crystal & space group & case & measured & method & remark & result \\
\hline
SrPbPBr & - & 2D slab, keeping the SrPbPI lattice & - & PBE+D3 & doubtful & E$_{vac}$ − E$_{VBM}$ 6.00 eV \\
Sc$_{2}$InN$_{3}$ & C2/m & C2/m site ordering, fraction of unlike pairs = 44% & - & PET-OMat-S+D3(BJ) (machine-learned potential) & - & V/N 11.7 Å³ per atom \\
ordered ZrS$_{1.25}$Se$_{0.75}$ & Pm & - & - & PBE+D3(BJ) & - & mass density 4.650 g/cm³; mean nearest-neighbour distance 2.554 angstrom; unit-cell parameter a 6.209 angstrom; lattice parameter b 3.591 angstrom; c-axis lattice parameter 12.21 angstrom; β angle of the conventional unit cell 90.41 ° \\
YAlAs2 & P4/mmm & - & - & r2SCAN+rVV10 & - & V/N 22.1 Å³ per atom \\
β-Si$_{3}$N$_{4}$ & - & under 15 GPa & Si3N4 (Fd-3m) at ambient pressure: band gap = 4.85 eV (powder, soft X-ray emission and absorption) & HSE06@PBE & - & calculated minimum direct band gap 6.258 eV \\
Sc$_{2}$Ge$_{2}$Te$_{5}$ & P$\bar{3}$m1 & under 8 GPa & - & GW (G0W0@PBE) & - & calculated minimum direct band gap 0.464 eV \\
Be2RuPt & P4/mmm & - & - & PW91 & without LO-TO splitting & highest phonon wavenumber at q = 0 (without LO–TO splitting) 471 1/cm \\
Fe2P-type BaI$_{2}$ & - & - & - & PBE+D3(BJ) & - & min. optical phonon freq. at Γ (imag. as negative) 34.09 1/cm; direction-averaged optical dielectric constant 4.538; directionally averaged long-wavelength refractive index 2.130 \\